Calculated properties

Q: What does DFT-PBEsol give for SnGeSi6O16 (C2) (-1% biaxial strain in the (010) plane)?
A: The cell volume per atom is 14.8 Å3/atom.

Q: What does PW91 give for MoRu (#187)?
A: The cell volume per atom is 14.8 Å3/atom.

Q: What does GFN1-xTB (tight binding) give for ordered W0.5Mo0.5S2 (#160) (biaxially strained by +3% in the (0001) plane)?
A: The cell volume per atom is 18.0 Å3/atom.

Task: estimate the PET-OMat-S (machine-learned potential) result for rock-salt YS (Fm-3m) (at 0.5 GPa).
Answer: cell volume per atom 21.0 Å3/atom
In experiments on YS (Fm-3m) at ambient pressure, the volume is 20.65 Å³/atom (diffraction).